Within DFT (LDA), Hf2Sn3S2Se8 in P3m1 (biaxial ε_∥ = +3%, (0001) plane) is found to have a calculated E_g^dir of 0.873 eV.
Within DSH, C14H8ClNO2 in P212121 (at 1.5 GPa) is found to have a calculated E_g^dir of 3.808 eV.
LiAlZr2O6 in Pmm2 was studied in vdW-DF-cx, where its calculated E_g^dir equals 2.307 eV.
Within CAM-B3LYP, alpha-CF4 is found to have a calculated E_g^dir of 15.00 eV.
Zn3InAlSe6 in R3 was studied in GW (G₀W₀@HSE06), where its calculated E_g^dir equals 2.836 eV.
CS2 in Cmce (+4.5% biaxial strain in the (010) plane, other dimensions held) was studied in HSE06+D3, where its calculated E_g^dir equals 4.471 eV, its strain energy equals 1.694 meV atom⁻¹ and its average of the two in-plane principal stresses (tension taken as positive) equals 0.265 GPa.
hexagonal Pm2O3 was studied in DD-RSH-CAM (remark: 4f levels left out), where its calculated E_g^dir equals 6.743 eV.
When SiO2 (P42/mnm) is measured, the optical gap is 8.75 eV (single crystal, 290 K, optical absorption threshold). beta-tridymite SiO2 in P63/mmc was studied in B1WC, where its calculated E_g^dir equals 7.208 eV.
Within B3PW91, Ga3AlN3P in R3m is found to have a calculated E_g^dir of 1.321 eV.
InSH in Pm (-2% strain applied along the [001] axis) was studied in HSE06+D3, where its calculated E_g^dir equals 2.755 eV, its direction-averaged hole mass m_h (harmonic mean) equals 2.585 m_0, its strain energy equals 1.724 meV atom⁻¹ and its uniaxial stress (tension positive) equals -1.208 GPa.
Experiment gives unstrained BaTiO3 (tetragonal, P4mm) a smallest direct gap of 3.13 eV (single crystal, 298 K, from k^2 extrapolation, optical absorption edge). tetragonal perovskite BaTiO3 ([100], [001] shear strain component = +1.8%) was studied in WC, where its calculated E_g^dir equals 2.363 eV.
In the lab, unstrained ZnSiP2 (I-42d) shows a smallest direct gap of 3.03 eV (80 K, thermoreflection) and a hole mass of 0.4 m_e (300 K, Hall effect). Within DFT-HSE06, chalcopyrite ZnSiP2 ((110) plane strained biaxially by -2.4%, remaining dimensions unchanged) is found to have a calculated E_g^dir of 1.741 eV, a direction-averaged hole mass m_h (harmonic mean) of 0.296 m_0, a strain energy of 16.36 meV atom⁻¹ and an average of the two in-plane principal stresses (tension taken as positive) of -6.009 GPa.
C17H15NO4 in P1 (at 6 gigapascals) was studied in rVV10 (remark: doubtful: the cell isn't fully relaxed), where its calculated E_g^dir equals 1.966 eV.
Within DFT-PBEsol, RbHgNO3Cl2 in P63/mmc is found to have a calculated E_g^dir of 3.040 eV.
Within HSE06+D3, C4H8N2S2 in C2/c (at 2 gigapascals) is found to have a calculated E_g^dir of 5.157 eV.
Within vdW-DF-C09, SnGe2Se3 in P21/m is found to have a calculated E_g^dir of 0.193 eV.
SnGe2Si13 in P-42m was studied in DFT-HSE06, where its calculated E_g^dir equals 0.894 eV.
GaSH in Amm2 (lattice fixed to that of GaSF) was studied in HSE06+D3, where its calculated E_g^dir equals 4.098 eV.
Within DFT-HSE06, Na4LiI5 in R-3m (-1% biaxial strain in the (11-20) plane) is found to have a calculated E_g^dir of 4.691 eV, a strain energy of 0.359 meV atom⁻¹ and an average of the two in-plane principal stresses (tension taken as positive) of -0.308 GPa.
CsS3Cl in R3m was studied in HSE06@PBE, where its calculated E_g^dir equals 3.007 eV.
CaGeAs2O8 in C2/m was studied in AM05, where its calculated E_g^dir equals 2.972 eV.
HgZn4S3Se2 in Imm2 was studied in DFT-r2SCAN, where its calculated E_g^dir equals 1.417 eV.
C10H4Cl4N2O2 in C2/c (at 4.5 gigapascals) was studied in DFT (LDA) (remark: doubtful: it relaxed to a cell whose proportions differ from the given one's by over 8%), where its calculated E_g^dir equals 2.265 eV.
In experiments on unstrained LiTaO3 (R3c), the smallest direct gap is 4.9 eV (298 K). paraelectric LiTaO3 ([0001], [1-100] shear strain component = +2.25%) was studied in GW (G₀W₀@PBE), where its calculated E_g^dir equals 4.681 eV.
Zn4P2BrCl in I-4 was studied in PBEsol+D3(BJ), where its calculated E_g^dir equals 1.815 eV.
RbAlP in C2/m (lattice fixed to that of RbInP) was studied in MN12-SX, where its calculated E_g^dir equals 1.739 eV.
Within DFT (LDA), RbSbF4 in C2 is found to have a calculated E_g^dir of 4.342 eV.
Within DD-r²SCANH, La2SiBr2 in R-3m is found to have a calculated E_g^dir of 0.970 eV.
Within DFT (LDA), CHI3 in P63 (at 8 GPa) is found to have a calculated E_g^dir of 1.552 eV.
CdHgZn4Se6 in P3m1 was studied in DFT-HSE06, where its calculated E_g^dir equals 1.163 eV.
ordered Hg0.4Cd0.6Te in R3m (lattice fixed to that of Hg2Zn3Te5) was studied in DFT-HSE06, where its calculated E_g^dir equals 1.061 eV.
PSF3 in Pmn21 (at 4 gigapascals) was studied in r²SCAN+D3(BJ), where its calculated E_g^dir equals 5.361 eV.